Simulation summary

InN<sub>2</sub>Sc in R-3m, No. 166, uniaxial ε_[1-100] = +2.4%, ε<sub>⊥</sub> = 0
functional: PET-MAD-S 1.6+D3(BJ) (machine-learned potential)
remark: without LO-TO splitting
top optical phonon: 597 cm-1

Rb2SnO2 in P212121, -1% biaxial strain in the (001) plane
functional: PET-OMat-S+D3(BJ) (machine-learned potential)
remark: without LO-TO splitting
top optical phonon: 577 cm-1

AsIn<sub>3</sub>P<sub>2</sub> in P3m1, No. 156
functional: r2SCAN
remark: without LO-TO splitting
top optical phonon: 327 cm-1

GeSi<sub>3</sub> in P2<sub>1</sub>/m, No. 11, at p = 3 GPa
functional: GFN1-xTB (tight binding)
remark: without LO-TO splitting
top optical phonon: 472 cm-1
expt.: Si0.75Ge0.25 (diamond-type random alloy, Fd-3m): highest zone-centre phonon = 502 cm⁻¹ (film, 300 K, Raman scattering)

GeSi4C5 in I-4m2
functional: PET-OMat-S (machine-learned potential)
remark: without LO-TO splitting
top optical phonon: 891 cm-1

boron nitride, 2D form, biaxial in-plane strain ε = +1%
functional: r2SCAN
remark: without LO-TO splitting
top optical phonon: 1308 cm-1

AlN<sub>5</sub>Sc<sub>3</sub>Y in I4mm, No. 107
functional: MACE-MPA-0 (machine-learned potential)
remark: without LO-TO splitting
top optical phonon: 735 cm-1

Co<sub>2</sub>IrSi<sub>6</sub> in Immm, No. 71
functional: PET-OMat-S (machine-learned potential)
remark: without LO-TO splitting
top optical phonon: 397 cm-1

Se<sub>3</sub>TeZn<sub>4</sub> in P-43m, No. 215
functional: PBEsol
remark: without LO-TO splitting
top optical phonon: 205 cm-1

beta-gallium monoselenide in P6<sub>3</sub>/mmc, No. 194, under biaxial strain of -2.25% in the (0001) plane
functional: PBE+D3(BJ)
remark: without LO-TO splitting
top optical phonon: 319 cm-1
expt.: unstrained GaSe (hexagonal layered (beta), P63/mmc): highest zone-centre phonon = 306.4 cm⁻¹ (single crystal, Raman scattering)

LiMg in P-6m2, No. 187, under biaxial strain of -1.5% in the (10-10) plane
functional: PBE
remark: without LO-TO splitting
top optical phonon: 320 cm-1

ScIn2BN4 in P3m1
functional: r2SCAN
remark: without LO-TO splitting
top optical phonon: 1151 cm-1

yttrium monoaluminate in R-3c, No. 167, under biaxial strain of -0.5% in the (0001) plane
functional: PBEsol
remark: without LO-TO splitting
top optical phonon: 773 cm-1

HfSe<sub>4</sub>Zr in P-4m2, No. 115
functional: PBE
remark: without LO-TO splitting
top optical phonon: 226 cm-1

GaN<sub>4</sub>Sc<sub>3</sub> in P4/mmm, No. 123, lattice parameters set to Sc<sub>3</sub>InN<sub>4</sub> values
functional: r2SCAN
remark: without LO-TO splitting
top optical phonon: 636 cm-1

GeSSe in P3m1, No. 156, ε_[1-100] = -0.5%, uniaxial
functional: PBE+D3
remark: without LO-TO splitting
top optical phonon: 349 cm-1

BiCoZr in F-43m, No. 216
functional: r2SCAN
remark: without LO-TO splitting
top optical phonon: 219 cm-1

WZrSSe3 in P3m1
functional: GFN1-xTB (tight binding)
remark: doubtful: it relaxed to a cell whose proportions differ from the given one's by over 8%; without LO-TO splitting
top optical phonon: 336 cm-1

bismuth oxyselenide in I4/mmm, No. 139
functional: PBEsol
remark: without LO-TO splitting
top optical phonon: 433 cm-1

defect chalcopyrite zinc gallium telluride
functional: PBEsol
remark: without LO-TO splitting
top optical phonon: 214 cm-1

In<sub>2</sub>SSe in R3m, No. 160
functional: PET-OMat-S+D3(BJ) (machine-learned potential)
remark: without LO-TO splitting
top optical phonon: 259 cm-1

tantalum disulphide in R-3m, No. 166
functional: PBE+D3(BJ)
remark: without LO-TO splitting
top optical phonon: 379 cm-1
expt.: TaS2 (2H, P63/mmc): highest zone-centre phonon = 404 cm⁻¹ (single crystal, 300 K, Raman spectroscopy)

P<sub>4</sub>Sn<sub>3</sub> in P6<sub>3</sub>/m, No. 176
functional: PBE
remark: without LO-TO splitting
top optical phonon: 356 cm-1

InN<sub>3</sub>ScY in Cm, No. 8
functional: PET-OMat-S (machine-learned potential)
remark: without LO-TO splitting
top optical phonon: 597 cm-1